Simulation summary

formula, symmetry, system, method, remark, result, measured
Cu6MnSc4Ti, P-3m1, -, PET-OMat-S (machine-learned potential), -, bulk modulus 93 GPa, -
In3Mn2Ni, P4/mmm, "biaxial ε_∥ = +1%, (110) plane", PBEsol, -, lattice constant a 3.003 Å; lattice constant c 10.78 Å; density 8.763 g/cm³; mean distance to the nearest neighbour 2.741 Å; shortest distance from Ni to its first shell of neighbours 2.670 Å; longest distance from Ni to its first shell of neighbours 3.003 Å, -
FrKNaP, P-3m1, -, PBEsol, doubtful: two programs disagree under PBEsol, Poisson's ratio (Hill average) 0.204, -
As2FeTi4Zr2, Amm2, -, PBEsol+DMFT, -, largest lasting moment of a d shell in the paramagnet 0.235 μB; largest instantaneous moment of a d shell 1.747 μB; mass enhancement of the quasiparticles 1.225, -
Co3Nb3Pt2, Pmm2, constrained to the Mo3Co3Pt2 lattice, HSE06, -, density of states within about 0.2 eV of the Fermi level 0.387 states/eV per atom; spin polarisation near the Fermi level -1.07 %; largest spin moment on one atom 2.156 μB, -
C26H16Te2, P21/c, -, r2SCAN+D3(BJ), -, hole mass (harmonic mean over directions) 2.258 m_e, -
MgNbNi2, Fm-3m, -, TPSS, -, density of states within about 0.2 eV of the Fermi level 0.980 states/eV per atom; mean Fermi velocity 2.775 10⁵ m/s, -
CdLa2MnO6, R-3, -, PBEsol+DMFT, -, largest lasting moment of a d shell in the paramagnet 2.960 μB; largest instantaneous moment of a d shell 3.163 μB, -
Co5IrMo2, Amm2, -, r2SCAN, -, formation energy 0.01 eV per atom, -
Ag2O2Pd, Immm, -, r2SCAN, -, volume 13.3 Å³ per atom, volume = 13.56 Å³/atom (diffraction)
Ba5Sb2OS, P4/mmm, -, HSE06, -, density 4.954 g/cm³; mean distance to the nearest neighbour 3.058 Å; lattice constant a 5.154 Å; lattice constant c 12.34 Å; mean distance from the S site to its 2 nearest neighbours 3.011 Å, -
Ca2HfO4, I4/mmm, external pressure of 15 GPa, revPBE0, -, computed band gap 5.92 eV, -
BiInTi6, Pm-3, -, PET-MAD-S 1.6 (machine-learned potential), -, shear modulus (Hill average) 22.96 GPa; Young's modulus (Hill average) 63.93 GPa; elastic constant C11 178.5 GPa; elastic constant C12 59.48 GPa; elastic constant C44 10.58 GPa; Poisson's ratio (Hill average) 0.393, -
InAl4BAs6, Cm, -, r2SCAN, -, formation energy -0.36 eV per atom, -
CHfTi2, P63/mmc, -, OFR2, -, density of states within about 0.2 eV of the Fermi level 0.638 states/eV per atom, -
LaRh2ScTe2, P-4m2, -, GW (G0W0 from HSE06), -, computed smallest direct gap 1.028 eV, -
ordered Ba0.25Ca0.75O3, C2, -, r2SCAN0, -, onset of strong absorption (10 per μm) 6.503 eV; reflectance at 589 nm 6.165 %; refractive index at 589 nm 1.661; extinction coefficient at 589 nm 0.000; refractive index at 193 nm 1.921; extinction coefficient at 193 nm 0.131, -
Co3Ni2, P4/mmm, +2.25% biaxial strain in the (110) plane, vdW-DF-cx, -, computed band gap 0.00 eV, -
lithium hexafluorotitanate (Li2TiF6), P42/mnm, -, GW (G0W0 from r2SCAN), -, computed smallest direct gap 8.769 eV, -
SSeY, Cm, -, B1WC, -, computed band gap 2.61 eV, -
Ag2Br2HgI2, P1, -, HSE06, -, bulk modulus 11 GPa, -
Nb4Ga3Al, Pmm2, -, MS-B86bl, -, computed band gap 0.00 eV, -
Ag8Ta, I4/mmm, -, r2SCAN, -, lattice constant a 10.46 Å; lattice constant c 2.882 Å; density 11.00 g/cm³; mean distance to the nearest neighbour 2.848 Å; shortest distance from Ag to its first shell of neighbours 2.838 Å; longest distance from Ag to its first shell of neighbours 2.882 Å, -
ordered Cs0.5Rb0.5H, P4/mmm, -, AM05, -, electron effective mass 0.39 electron masses, -